Computed values

formula & space group & case & theory & remark & result & measured \\
\hline
Zn5Sn & #155 & 5 GPa & PET-OMAD-S (machine-learned potential) & - & volume per atom 16.1 A^3/atom & - \\
ordered W0.5Mo0.5SeTe & #187 & under biaxial strain of +0.5% in the (0001) plane & rev-vdW-DF2 & - & volume per atom 23.0 A^3/atom & - \\
SrCd2P2 & P-3m1 & at 6 GPa & PET-OMat-S (machine-learned potential) & - & volume per atom 22.2 A^3/atom & - \\
Na2WF4Cl2 & #123 & - & DFT-PBEsol & doubtful: it includes the strain energy of another functional's geometry & ΔH_f -1.68 eV atom⁻¹ & - \\
Hf5InN6 & C2/m & - & DFT (r2SCAN) & - & volume per atom 11.7 A^3/atom & - \\
AuCuSnBi & P3m1 & - & DFT (LDA) & doubtful & average Fermi velocity 7.923 10⁵ m/s & - \\
rock salt zinc(II) oxide & - & under biaxial strain of -2% in the (110) plane & HSE06@PBE & - & calculated E_gap 2.49 eV & unstrained ZnO (wurtzite, P63mc): band gap = 3.35 eV (300 K, direct) \\
NaYGe2O6 & #123 & - & HSE06@PBE & - & calculated direct band gap 3.685 eV & - \\
Na5F3Cl2 & #166 & 3 GPa & DFT (LDA) & - & volume per atom 14.0 A^3/atom & - \\
TaTiIr2 & #123 & - & optB88-vdW & - & ΔH_f -0.78 eV atom⁻¹ & - \\
InGa7P5As3 & Cm & +2% uniaxial strain along [010] & DFT-PBE & - & calculated direct band gap 0.689 eV & - \\
YSiGeNbO8 & #119 & - & MACE-MPA-0 (machine-learned potential) & without LO-TO splitting & highest phonon wavenumber at q = 0 (without LO–TO splitting) 981 1/cm & - \\
Al3AsSb2 & #44 & - & DFT-PBE & doubtful & electron effective mass 0.10 m_0 & - \\
CaCdO2 & #123 & under biaxial strain of +2.4% in the (001) plane & DFT-PBE & - & frequency of the lowest Γ-point optical mode (negative values denote imaginary frequencies) 116.9 1/cm & - \\
MgCdGa4O8 & F-43m & -1% biaxial strain in the (001) plane & GFN1-xTB (tight binding) & - & volume per atom 11.5 A^3/atom & - \\
Pb3SnTi2O9 & #65 & - & AM05 & - & directionally averaged hole effective mass (harmonic mean) 0.496 m_0 & - \\
Al2TeO6 & #65 & - & PBEsol+D3 & - & calculated direct band gap 0.434 eV & - \\
GaSnO2 & #166 & 7.5 GPa & SevenNet-l3i5 (machine-learned potential) & - & volume per atom 12.8 A^3/atom & - \\
MnCoSeTe & - & two-dimensional crystal & DFT (LDA) & - & DOS within ~0.2 eV of E_F 0.925 states/eV per atom; spin polarization near the Fermi level -40.26 %; maximum atom-resolved spin moment 1.370 μ_B & - \\
ordered Mg0.25Zn0.75O & #156 & - & DFT-PBE & - & volume per atom 12.3 A^3/atom & - \\
SrAl2ZrO6 & R32 & - & SevenNet-0 (machine-learned potential) & without LO-TO splitting & highest phonon wavenumber at q = 0 (without LO–TO splitting) 782 1/cm & - \\
MnFePt6 & Fm-3m & - & DFT (r2SCAN) & not the ground state & net magnetization 1.16 μB per atom & - \\
TiAl2 & #65 & under biaxial strain of -1.2% in the (001) plane & DFT-PBEsol & - & volume per atom 15.3 A^3/atom & unstrained TiAl2 (Cmmm): volume = 16.09 Å³/atom (diffraction) \\
Co4GeSi & P-6m2 & on the lattice of Pd4GeSi & DFT-PBE & - & net magnetization 0.73 μB per atom & - \\